First-principles data

GGA-PBE predicts that Pr4Cr3C6 (R-3m) has a ΔH_f of 0.52 eV/atom.
GGA-PBEsol gives ordered Cd0.5Zn0.5Te (P-4m2) (+2.4% (110) biaxial strain) (remark: without LO-TO splitting) a highest phonon wavenumber at q = 0 (without LO–TO splitting) of 168 1/cm.
HSE06@PBE predicts that ordered GaTe0.5Se0.5 (P3m1) (under an applied pressure of 6 GPa) has a calculated band-gap energy of 0.74 eV. In the lab, GaTe0.5Se0.5 (alloy, monoclinic, C2/m) shows a band gap of 1.8 eV (nanostructure, photoluminescence).
HSE predicts that Pb2AsTaO6 (Pmm2) has a calculated lowest direct bandgap of 1.448 eV.
DFT-LDA gives ordered Cd0.5Zn0.5O (P-4m2) (+1.2% (001) biaxial strain) an average volume per atom of 13.4 Å³/atom.
DFT-LDA gives β-GaSe a bulk modulus of 36 GPa. When GaSe (P-6m2) is measured, the bulk modulus is 28.6 GPa (the Reuss average, which is a lower bound, from measured elastic constants).
GGA-PBEsol predicts that AuGaSTe (Pm) has a N(E) within ~0.2 eV of E_F of 0.509 states/eV per atom.
r²SCAN gives Fe2N3 (P-3m1) (remark: doubtful: it includes the strain energy of another functional's geometry) a ΔH_f of 0.21 eV/atom.
GGA-PBEsol predicts that GdO2 (Fm-3m) (under an applied pressure of 4 GPa) has a lattice parameter along the a axis of 5.335 angstrom, a crystallographic density D_x of 8.278 g/cm3, an average nearest-neighbor distance of 2.310 angstrom and an average of the 8 shortest interatomic distances from the Gd site of 2.310 angstrom.
DFT-LDA predicts that TiNbAl6 (C2/m) has an average volume per atom of 15.3 Å³/atom.
GGA-PBE predicts that CrMoN2 (P-3m1) ((11-20) plane strained biaxially by -2.25%, remaining dimensions unchanged) (remark: doubtful) has a N(E) within ~0.2 eV of E_F of 0.642 states/eV per atom, an average Fermi velocity of 4.524 10⁵ m/s, a strain energy of 27.52 meV/atom and an average in-plane stress (tensile positive) of -22.36 GPa.
r²SCAN gives Cu3Ag3Sn2 (P4mm) a ΔH_f of 0.13 eV/atom.
PBE+D3(BJ) gives Zr2S3Se (P3m1) a lowest optical phonon frequency at Γ (imaginary shown as negative) of 31.44 1/cm.
PBE+D3 predicts that TlNa2AgO2 (I4mm) has an effective mass of electrons of 0.94 m_e.
MACE-MPA-0 (machine-learned potential) predicts that Mg2CdZnO4 (P4mm) has an average volume per atom of 11.1 Å³/atom.
PET-OMAD-S (machine-learned potential) gives NbWC (P3m1) (-0.5% uniaxial strain along [11-20]) an average volume per atom of 13.0 Å³/atom.
r²SCAN predicts that Sc3InAlN5 (Cm) has an average volume per atom of 11.0 Å³/atom.
r²SCAN gives KO3Br (R3m) a harmonic mean of the directional hole effective masses of 1.456 m_e.
GGA-PBEsol predicts that CdPO3 (R3) (+2.4% [0001] uniaxial strain) has a calculated band-gap energy of 1.35 eV.
GGA-PBEsol predicts that a 2D sheet of GeSe (ε = +2.4% along the shortest lattice translation, zero transverse strain) has a VBM depth below vacuum of 4.55 eV.
DFT-LDA gives MgZnO2 (P3m1) (+0.5% biaxial strain in the (0001) plane) a calculated band-gap energy of 1.82 eV. Experiment gives Mg0.5Zn0.5O (alloy) a band gap of 4.5 eV (film, metastable solid solution).
LAK predicts that RuNiAl2 (P4/mmm) (+1.2% uniaxial strain along [001]) (remark: doubtful: it includes the strain energy of another functional's geometry) has a strain energy of -1.928 meV/atom.
GGA-PBEsol predicts that SnP (P-6m2) has an average volume per atom of 21.0 Å³/atom.
PET-OMat-S (machine-learned potential) gives Fe2CoZn (P4/mmm) an average volume per atom of 12.0 Å³/atom.